SevenNet-0 (machine-learned potential) run on MgYIr4 in #216, point defect Ir_Mg^{0}, 24-atom cell, from the pure elements finished: formation energy = 2.12 eV
r²SCAN run on Ti4MnAu3 in #123, point defect Zr_Ti (13-fold site), 12.5% Zr (remark: doubtful) finished: net spin moment of the cell = 3.589 μB
GGA-PBEsol run on Rb2LiTiCl6 in P-3m1, (10-10) surface, 12.1 Å film finished: largest spin moment on one atom = 0.817 μB
GGA-PBEsol run on KPO2H2 in #15, point defect Si_P, 1 in 4 finished: calculated widest gap near the Fermi level = 4.603 eV, calculated gap between filled and empty levels = 0.416 eV
r²SCAN run on Ti4AuAg in #123, point defect Ti_Au^{0}, 24-atom cell, from the pure elements finished: formation energy = 1.48 eV
LDA run on Sb2S2Se in #12, point defect P_S (3-fold site), 1 in 12 finished: calculated gap between filled and empty levels = 0.000 eV
HSE06 run on ZrTaW14 in #65, point defect V_W^{0} (site 6 of 6), 32-atom cell, from the pure elements (remark: doubtful: it includes the strain energy of another functional's geometry) finished: formation energy = 4.19 eV
rVV10 run on LaSc3I4Br4 in #8 (remark: doubtful: the cell and its end members may not have kept one structure) finished: energy of mixing from ScIBr and LaIBr in the P21/m structure = 21.61 meV/atom
r²SCAN run on Zr6PdIn in #200, point defect Zn_In, 1 in 4 finished: substitution energy = 0.65 eV
HSE06+D3 run on Mg2Al2Se5 in P-3m1, sheet, 2 layers finished: calculated smallest direct gap = 2.247 eV
LC-ωPBE run on PdAg2F5 in #2, point defect V_F^{0} (site 3 of 3), 32-atom cell finished: calculated gap between filled and empty levels = 7.579 eV, net spin moment of the cell = 1 μB, largest spin moment on one atom = 0.700 μB
HSE06 run on (100)-oriented VGeSb surface in #129, 3.6 Å film (remark: doubtful) finished: calculated band gap = 0.44 eV
GGA-PBEsol run on wurtzite-derived Zn3WN4, point defect Cd_Zn (site 2 of 2), 1 in 12 finished: calculated widest gap near the Fermi level = 2.374 eV, calculated gap between filled and empty levels = 2.374 eV; vs measured: undoped Zn3WN4 (Pmn21): band gap 4.0 eV (powder, diffuse reflectance)
HSE06 run on (110)-oriented RhCoAl2 surface in #225, 12.3 Å film finished: calculated band gap = 0.00 eV
GGA-PBEsol run on Ga4Al3As7 in #5, point defect O_i^{0}, 28-atom cell finished: largest shift of a host atom = 0.744 Å
GGA-PBEsol run on AuAgSb in F-43m finished: lowest optical phonon at the zone centre (negative if imaginary) = 99.43 cm⁻¹